Computed values

Co4HfNbSi4 in Cmmm, no. 65 / MACE-MPA-0 (machine-learned potential) (remark: without LO-TO splitting) / highest-frequency Γ mode without LO–TO splitting: 492 1/cm
Ti2VCu in P42/mmc / PET-MAD-S 1.6 (machine-learned potential) (remark: without LO-TO splitting) / highest-frequency Γ mode without LO–TO splitting: 305 1/cm
Ag3As11 in Cm, no. 8, -2% biaxial strain in the (001) plane / HSE06 hybrid DFT (remark: without LO-TO splitting) / highest-frequency Γ mode without LO–TO splitting: 286 1/cm
Au2Al in C2/m, no. 12 / PET-MAD-S 1.6 (machine-learned potential) (remark: without LO-TO splitting) / highest-frequency Γ mode without LO–TO splitting: 294 1/cm
CaHN in Pnma / r2SCAN meta-GGA (remark: without LO-TO splitting) / highest-frequency Γ mode without LO–TO splitting: 3357 1/cm
manganese disulphide in Pa-3, no. 205 / DFT (PBEsol) (remark: without LO-TO splitting) / highest-frequency Γ mode without LO–TO splitting: 368 1/cm [expt.: MnS2 (pyrite, Pa-3): highest zone-centre phonon = 480 cm⁻¹ (powder, Raman scattering in diamond anvil cell)]
ScGaCO in R-3m, no. 166 / DFT (PBEsol) (remark: without LO-TO splitting) / highest-frequency Γ mode without LO–TO splitting: 645 1/cm
Ca2LaNbO6 in R3, no. 146 / r2SCAN meta-GGA (remark: without LO-TO splitting) / highest-frequency Γ mode without LO–TO splitting: 723 1/cm